Computed values

BaAgAs (P63/mmc)
functional: GGA-PBE
cell volume per atom: 28.5 Å³/atom
experiment: volume 27.32 Å³/atom (diffraction)

H4MgZnO4 (C2/m)
functional: SevenNet-l3i5+D3(BJ) (machine-learned potential)
ΔHf: -1.48 eV atom⁻¹

B1 mercuric telluride, rock-salt (B1) input geometry
functional: GGA-PBEsol
bulk modulus K: 60 GPa
experiment: HgTe (zincblende, F-43m): bulk modulus 43 GPa

ordered Hf0.75Zr0.25N (Cmmm, no. 65), 3 GPa
functional: GGA-PBE
theoretical band gap: 0.00 eV

Si7Ge3Sn4 (Imm2, no. 44), [010] axis strained uniaxially by +1%
functional: GFN1-xTB (tight binding)
cell volume per atom: 25.3 Å³/atom

B2 MgPd
functional: r²SCAN
remark: without LO-TO splitting
maximum zone-center phonon frequency (no LO-TO splitting): 243 cm^-1

CaMgZn4As4 (P2/m), -3.6% biaxial strain in the (001) plane, other dimensions held
functional: LDA+U
energy relative to the unstrained structure: 29.40 meV per atom
mean in-plane normal stress in the tension-positive convention: -7.359 GPa

Ti2CdPb (Pmmm, no. 47)
functional: GGA-PBEsol
ΔHf: 0.00 eV atom⁻¹

BaTiO3 (Amm2)
functional: GGA-PBE
ΔHf: -3.07 eV atom⁻¹
experiment: BaTiO3 (P4mm): formation enthalpy -1659.8 kJ/mol (298 K)

ordered AlP0.5Sb0.5 (R3m, no. 160), 8 GPa
functional: LDA
cell volume per atom: 21.8 Å³/atom

Ta6CN2 (P312)
functional: PET-MAD-S 1.6 (machine-learned potential)
bulk modulus K: 245 GPa

ordered InTe0.5Se0.5, 2D sheet, +3% equibiaxial in-plane strain
functional: SCAN
remark: doubtful
CBM depth below vacuum: 4.69 eV

Li2O (Fm-3m), +1.2% biaxial strain in the (001) plane
functional: GGA-PBE
lowest Γ-point phonon frequency excluding acoustic modes (imaginary reported as negative): 413.7 cm^-1
relative permittivity εr (electronic contribution, averaged over directions): 2.931
mean long-wavelength refractive index: 1.712
ne − no: 0.003
experiment: unstrained Li2O (Fm-3m): electronic permittivity 2.68 (infrared reflectivity); unstrained Li2O (cubic, Fm-3m): refractive index 1.644 (at 589 nm, 298 K)

ZrSiC2 (P63mc, no. 186)
functional: SevenNet-0 (machine-learned potential)
cell volume per atom: 13.4 Å³/atom

Ni3Pd (Fm-3m)
functional: SCAN
DOS near EF (about ±0.2 eV): 0.961 states/eV per atom
average vF: 3.728 10⁵ m/s
DOS spin polarization near EF: -73.36 %
largest local spin magnetic moment μ_spin: 0.809 μB

Rb3Au3Sb2 (R-3m, no. 166)
functional: GGA-PBE
unit cell dimension a: 6.662 Å
c: 21.98 Å
density: 6.432 g/cc
mean distance to the closest neighbouring atom: 3.094 Å
minimum first-shell coordination distance d_min of Sb: 2.685 Å
longest Sb bond length in the first coordination shell: 2.685 Å
experiment: a = 6.443, c = 21.69 Å (diffraction)